DFT results

Formula & Symmetry & System & Functional & Remark & Result & lab value \\
\hline
O1 Sn1 & Pca2$_1$ & - & rev-vdW-DF2 & - & lattice constant a 5.392 Å; lattice constant b 5.672 Å; lattice constant c 5.098 Å; density 5.739 g/cm³; mean distance to the nearest neighbour 2.135 Å & O1 Sn1 (tetragonal, P4/nmm): density = 6.45 g/cm³ (298 K) \\
FePdCu2 & I-4m2 & spins parallel & r2SCAN & - & volume 13 Å³ per atom & - \\
cubic ZrO$_2$ & Fm$\bar{3}$m & - & r2SCAN & - & energy of formation -3.7 eV per atom & ZrO2 (baddeleyite, P21/c): formation enthalpy = -258.2 kcal/mol, or -3.732 eV/atom \\
Al4 Ca1 Cu1 Pt1 Sr1 & P1 & - & PET-OMAD-S (machine-learned potential) & - & transverse speed of sound in a polycrystal 2.745 km/s; elastic Debye temperature 331.4 K & - \\
Co1 Mn5 Ni1 & R3m & - & MEAM (force field) & - & volume 12 Å³ per atom & - \\
C2 Mo3 N2 Ti5 & C2 & under +4.5% shear between [100] and [010] & optPBE-vdW & - & density of states within about 0.4 eV of the Fermi level 0.662 states/eV per atom; energy relative to the unstrained cell 6.951 meV/atom; shear stress 3.985 GPa & - \\
Al2 O5 Pb2 & Immm & - & SevenNet-l3i5 (machine-learned potential) & - & volume 21 Å³ per atom & - \\
Cd1 In5 Pd2 & Amm2 & - & r2SCAN & - & density of states within about 0.2 eV of the Fermi level 0.339 states/eV per atom & - \\
Ga1 N1 Nb3 & Cmcm & +1.6% biaxial strain in (001), no Poisson relaxation & r²SCAN+SOC & - & density of states within about 0.2 eV of the Fermi level 0.475 states/eV per atom & - \\
Ga5 Ir1 Zr1 & P4/mmm & under biaxial strain of +2% in the (001) plane & PBEsol+SOC & - & density of states within about 0.2 eV of the Fermi level 0.426 states/eV per atom & - \\
Al4 Ba1 Ca1 Se4 Te4 & C222 & under uniaxial strain of +0.75% in the [010] direction & EV93 & - & mean electron mass 0.47 electron masses & - \\
Mn1 Pd6 Zn1 & P4/mmm & - & MACE-MPA-0 (machine-learned potential) & - & elastic constant C44 75.45 GPa; Poisson's ratio (Hill average) 0.342; longitudinal speed of sound in a polycrystal 4.432 km/s; transverse speed of sound in a polycrystal 2.174 km/s; elastic Debye temperature 293.1 K & - \\
Co2 Cu2 Ni1 & C2/m & under uniaxial strain of -2% in the [010] direction & PET-OMat-S (machine-learned potential) & - & volume 11 Å³ per atom & - \\
V & Im-3m & -1% biaxial strain in the (111) plane & r2SCAN & - & density of states within about 0.2 eV of the Fermi level 1.693 states/eV per atom; mean Fermi velocity 4.089 10⁵ m/s; energy relative to the unstrained cell 0.785 meV/atom; mean in-plane stress, positive in tension -1.069 GPa & - \\
Be2ZnHg5S8 & C2 & - & SG4 & - & energy of formation -0.4 eV per atom & - \\
body-centered cubic Zr & - & - & r2SCAN & - & volume 23 Å³ per atom & volume = 23.72 Å³/atom (diffraction) \\
Cl1 H1 S1 Ti1 & R3m & under biaxial strain of -1.6% in the (0001) plane & rVV10 & - & volume 15 Å³ per atom & - \\
ScSbY2O6 & R3 & - & PBEsol & - & hole mass (harmonic mean over directions) 3.982 m_e & - \\
Au5 Ba2 Bi1 Sb2 & P$\bar{4}$m2 & - & rSCAN & doubtful: it includes the strain energy of another functional's geometry & energy of formation -0.5 eV per atom & - \\
NbNi2 & Fd-3m & +1.6% biaxial strain in the (001) plane, other dimensions held & PBEsol & - & calculated band gap 0.0 eV & - \\
Po1 Ti1 & P6$_3$/mmc & - & PBEsol+SOC & - & calculated band gap 0.0 eV & - \\
Ag1 Al2 Ni1 & Fm$\bar{3}$m & - & r2SCAN & - & volume 14 Å³ per atom & - \\
As2 Ca1 Mn2 & P$\bar{3}$m1 & - & r2SCAN & not the ground state & density of states within about 0.2 eV of the Fermi level 0.300 states/eV per atom; spin polarisation near the Fermi level -52.29 %; largest spin moment on one atom 4.357 μB & - \\
Ba1 Cu1 Lu1 S3 & Cmcm & - & HSE06 & - & calculated smallest direct gap 2.357 eV & - \\